Compound & Space group & Case & Theory & Result & experiment \\
\hline
GdOs2Si2 & I4/mmm & - & r2SCAN+rVV10 & total magnetic moment per atom 1.44 μ_B/atom & - \\
alpha-GeTe & R3m & -1.5% biaxial strain in the (0001) plane & MACE-MPA-0 (machine-learned potential) & average volume per atom 28.3 A^3/atom & unstrained GeTe (Fm-3m): volume = 27.16 Å³/atom (diffraction) \\